{"compound": "Y3Zr3Sb2As4", "space_group": "P-1", "method": "r2SCAN", "electronic density of states near the Fermi level (within about 0.4 eV) [states/eV per atom]": 0.423, "largest normal-mode wavenumber at the simulation cell's Brillouin-zone center [cm^-1]": 230.9, "YZrSb2–YZrAs2 mixing energy (R-3m endmembers as reference) [meV atom⁻¹]": 27.39}
{"compound": "Au3Zn2", "space_group": "Immm", "system": "lattice parameters set to Au3Cu2 values", "method": "r2SCAN", "remark": "without LO-TO splitting", "top zone-centre optical mode [cm^-1]": 180}
{"compound": "Ta2CTe2", "space_group": "R-3m", "system": "lattice parameters set to Ta2CSe2 values", "method": "rVV10", "electronic density of states near the Fermi level (within about 0.2 eV) [states/eV per atom]": 0.210}
{"compound": "Ac2YTl3Te6", "space_group": "C2/m", "system": "+2% isotropic strain within the (010) plane", "method": "HSE06", "computed VBM–CBM gap [eV]": 1.75}
{"compound": "VGe", "space_group": "Cm", "system": "at 3 GPa", "method": "SevenNet-0 (machine-learned potential)", "volume [Å³ per atom]": 15.3}
{"compound": "LaMo5", "space_group": "P4/mmm", "method": "optB88-vdW", "electronic density of states near the Fermi level (within about 0.4 eV) [states/eV per atom]": 1.087}
{"compound": "Zr2VB4", "space_group": "Immm", "system": "+2.4% isotropic strain within the (001) plane", "method": "r2SCAN+rVV10", "volume [Å³ per atom]": 11.3}
{"compound": "InAl4N2As3", "space_group": "I-4m2", "method": "LAK", "electronic density of states near the Fermi level (within about 0.2 eV) [states/eV per atom]": 0.081}
{"compound": "ordered RuGa0.5Al0.5", "space_group": "P4/mmm", "method": "PBEsol", "formation energy from the elements [eV/atom]": -0.48}
{"compound": "PtSeSO8", "space_group": "Cm", "system": "-1.6% isotropic strain within the (010) plane", "method": "rev-vdW-DF2", "volume [Å³ per atom]": 13.8}
{"compound": "ferroelectric LiNbO3", "system": "-1% isotropic strain within the (11-20) plane", "method": "N12", "volume [Å³ per atom]": 10.3, "experimental value": "unstrained LiNbO3 (R3c): volume = 10.55 Å³/atom (diffraction)"}
{"compound": "Li2NaTaS4", "space_group": "P-42m", "system": "+3% isotropic strain within the (001) plane", "method": "PBEsol", "volume [Å³ per atom]": 33.0}
{"compound": "TaCuZn2", "space_group": "P4mm", "method": "vdW-DF2", "electronic density of states near the Fermi level (within about 0.2 eV) [states/eV per atom]": 0.411, "average v_F [10⁵ m/s]": 6.178}
{"compound": "InAlZn2", "space_group": "P4/mmm", "method": "PBEsol", "remark": "doubtful", "average v_F [10⁵ m/s]": 10.72}
{"compound": "Sr2AuCu", "space_group": "R3m", "method": "PBEsol", "remark": "doubtful", "average v_F [10⁵ m/s]": 4.411, "Drude ħω_p (c-axis component) [eV]": 3.795, "bulk resistivity × MFP, c direction [10⁻¹⁶ Ω m²]": 20.12}
{"compound": "K2BaO2", "space_group": "P-3m1", "method": "HSE06", "computed lowest direct bandgap [eV]": 3.703}